First-principles data

DFT-PBE run on GeSnS4, atomically thin sheet, on the lattice of GeSnSe4 finished: valence band maximum below the vacuum level = 6.85 eV
DFT-r2SCAN run on HfNb2Mo3N6 (P3m1, #156) finished: unit-cell parameter a = 2.911 Å, c = 17.27 Å, mass density = 9.645 g/cm³, average distance from each atom to its closest neighbor = 2.203 Å
DFT-HSE06 run on vacancy-ordered double perovskite Rb2SnCl6 (Fm-3m), +3% uniaxial strain along [110], other dimensions held finished: calculated band-gap energy = 3.88 eV [experimental value: unstrained Rb2SnCl6 (Fm-3m): optical gap 4.42 eV (powder, diffuse reflectance)]
PET-OMAD-S+D3(BJ) (machine-learned potential) run on MoSeTe (P-3m1), +2% biaxial strain in the (0001) plane finished: total energy per atom referenced to zero strain = 9.492 meV atom⁻¹, average in-plane stress (tensile positive) = 3.592 GPa